Formula, Space group, System, Functional, Remark, Result, lab value
ordered Zr0.5Ti0.5Si, "Pmc2_1, orthorhombic", -, HISS, -, electronic density of states near the Fermi level (within about 0.2 eV) 0.178 states/eV per atom, -
Ti3NbIr2, Cmmm, -, N12, -, electronic density of states near the Fermi level (within about 0.2 eV) 0.559 states/eV per atom, -
CuIrNi2Al4, "Pmm2, orthorhombic", -, MS2, "doubtful: the k-mesh, or the interpolation on it, may be too coarse", electronic density of states near the Fermi level (within about 0.2 eV) 0.281 states/eV per atom, -
W3Se4Te2, "P-3m1, trigonal", at the lattice parameters of Zr3Se4Te2, DFT-HSE06, -, electronic density of states near the Fermi level (within about 0.2 eV) 0.416 states/eV per atom, -
WMo2, "P-1, triclinic", -, AM05, -, electronic density of states near the Fermi level (within about 0.2 eV) 0.572 states/eV per atom, -
CaAuLi, "Imm2, orthorhombic", at the lattice parameters of CaAuAg, LAK, -, electronic density of states near the Fermi level (within about 0.2 eV) 0.426 states/eV per atom, -
WMnFeAl, "F-43m, cubic", -, DFT-r2SCAN, -, electronic density of states near the Fermi level (within about 0.2 eV) 0.141 states/eV per atom, -
SrMgTiPt2, "I-4m2, tetragonal", -, BLYP, -, electronic density of states near the Fermi level (within about 0.2 eV) 0.937 states/eV per atom, -
CrAg8, I4/mmm, -, DFT-HSE06, -, electronic density of states near the Fermi level (within about 0.2 eV) 0.236 states/eV per atom; spin polarization near the Fermi level -10.97 %; max. atomic spin moment m_s 4.281 μB, -
Pt3Se4Te2, "P3m1, trigonal", uniaxial [11-20] strain of +0.8%, OFR2, -, electronic density of states near the Fermi level (within about 0.2 eV) 0.314 states/eV per atom, -
NbPt2Ag, "P4/mmm, tetragonal", -, DFT-PBEsol, -, electronic density of states near the Fermi level (within about 0.2 eV) 0.706 states/eV per atom; mean Fermi velocity ⟨v_F⟩ 3.758 10⁵ m/s; C11 248.6 GPa; C12 258.0 GPa; C13 150.7 GPa; C33 372.1 GPa, -
MnFe2Pt, "I4/mmm, tetragonal", -, DFT-r2SCAN, not the ground state, electronic density of states near the Fermi level (within about 0.2 eV) 0.704 states/eV per atom; mean Fermi velocity ⟨v_F⟩ 4.095 10⁵ m/s; spin polarization near the Fermi level -51.21 %; C11 161.3 GPa; C12 199.0 GPa; C13 120.9 GPa, -
IrRh2, "P-3m1, trigonal", -, SCAN, -, electronic density of states near the Fermi level (within about 0.2 eV) 1.029 states/eV per atom; mean Fermi velocity ⟨v_F⟩ 5.883 10⁵ m/s, -
Zn2Y, "P6/mmm, hexagonal", -, DFT-r2SCAN, -, electronic density of states near the Fermi level (within about 0.2 eV) 0.608 states/eV per atom; mean Fermi velocity ⟨v_F⟩ 5.405 10⁵ m/s; isotropically averaged Drude plasma energy 5.460 eV; free-carrier plasma energy in the ab plane 4.772 eV; c-axis unscreened plasma energy 6.627 eV; (ρλ)_avg over directions 11.07 10⁻¹⁶ Ω m², -
Mo2IrSi3, "P4/mmm, tetragonal", under biaxial strain of +1% in the (110) plane, DFT-PBEsol, -, electronic density of states near the Fermi level (within about 0.2 eV) 0.625 states/eV per atom; strain energy E_s 2.818 meV per atom; avg. in-plane stress (+ = tension) 3.272 GPa, -
FeRh4Ge3, P4/mmm, -, DFT-r2SCAN, -, electronic density of states near the Fermi level (within about 0.2 eV) 0.638 states/eV per atom; spin polarization near the Fermi level -23.97 %; max. atomic spin moment m_s 3.354 μB, -
InSeH, P-1, on the lattice of AuSeH, HSEsol, -, electronic density of states near the Fermi level (within about 0.2 eV) 0.253 states/eV per atom, -
trigonal barium disilicide, -, under biaxial strain of -1.5% in the (0001) plane, DFT-PBEsol, -, electronic density of states near the Fermi level (within about 0.2 eV) 0.346 states/eV per atom; mean Fermi velocity ⟨v_F⟩ 5.960 10⁵ m/s; isotropically averaged Drude plasma energy 4.001 eV; free-carrier plasma energy in the ab plane 4.245 eV; c-axis unscreened plasma energy 3.463 eV; (ρλ)_avg over directions 21.33 10⁻¹⁶ Ω m², -
Ba2SrCaCd, "P4/mmm, tetragonal", -, HISS+SOC, -, electronic density of states near the Fermi level (within about 0.2 eV) 1.369 states/eV per atom, -
MgScCu2, P63/mmc, -, HISS, -, electronic density of states near the Fermi level (within about 0.2 eV) 0.560 states/eV per atom, -
La3AuCu2, "P4/mmm, tetragonal", at the lattice parameters of La3AuZn2, DFT-PBEsol, doubtful, electronic density of states near the Fermi level (within about 0.2 eV) 0.960 states/eV per atom, -
ZrCo3Si2, "P6/mmm, hexagonal", -, LDA (VWN), -, electronic density of states near the Fermi level (within about 0.2 eV) 0.629 states/eV per atom, -
W3Ru, "Pm-3m, cubic", -, HISS, -, electronic density of states near the Fermi level (within about 0.2 eV) 0.778 states/eV per atom; mean Fermi velocity ⟨v_F⟩ 6.306 10⁵ m/s, -
fcc Ir, Fm-3m, +1.6% biaxial strain in the (111) plane, r²SCAN+D3(BJ), -, electronic density of states near the Fermi level (within about 0.2 eV) 0.914 states/eV per atom; mean Fermi velocity ⟨v_F⟩ 7.896 10⁵ m/s; isotropically averaged Drude plasma energy 10.67 eV; free-carrier plasma energy in the ab plane 10.68 eV; c-axis unscreened plasma energy 10.64 eV; (ρλ)_avg over directions 3.757 10⁻¹⁶ Ω m², "Ir (Fm-3m): product of resistivity and mean free path = 3.8 10⁻¹⁶ Ω m² (film, 295 K, by Fuchs' model, Fuchs-Sondheimer fit of resistivity against thickness)"
Sc2HfN3, "I4/mmm, tetragonal", -, vdW-DF-C09, -, electronic density of states near the Fermi level (within about 0.2 eV) 0.175 states/eV per atom, -
zirconium diphosphide, "P6/mmm, hexagonal", -, HISS, -, electronic density of states near the Fermi level (within about 0.2 eV) 0.444 states/eV per atom; mean Fermi velocity ⟨v_F⟩ 9.359 10⁵ m/s, -
Hf2C, "P-3m1, trigonal", at the lattice parameters of Ta2C, DFT (LDA), -, electronic density of states near the Fermi level (within about 0.2 eV) 0.571 states/eV per atom; mean Fermi velocity ⟨v_F⟩ 3.499 10⁵ m/s, -
Al4ZnGa, "P4/mmm, tetragonal", -, TM, doubtful, electronic density of states near the Fermi level (within about 0.2 eV) 0.367 states/eV per atom, -
Nb3Pd, "Cmmm, orthorhombic", -, r²SCAN+rVV10, -, electronic density of states near the Fermi level (within about 0.2 eV) 0.809 states/eV per atom; mean Fermi velocity ⟨v_F⟩ 4.794 10⁵ m/s, -
Ta2WCo, "Fm-3m, cubic", at the lattice parameters of Ta2WRu, rSCAN, -, electronic density of states near the Fermi level (within about 0.2 eV) 0.507 states/eV per atom; mean Fermi velocity ⟨v_F⟩ 4.039 10⁵ m/s; spin polarization near the Fermi level 58.73 %; max. atomic spin moment m_s 1.494 μB, -
AgIr2Cu, "P4/mmm, tetragonal", at the lattice parameters of RuIr2Cu, DFT (LDA), -, electronic density of states near the Fermi level (within about 0.2 eV) 1.448 states/eV per atom; mean Fermi velocity ⟨v_F⟩ 3.226 10⁵ m/s, -
Ta6MoRh, "Cmmm, orthorhombic", at the lattice parameters of V6MoRh, DFT-PBEsol, -, electronic density of states near the Fermi level (within about 0.2 eV) 0.434 states/eV per atom, -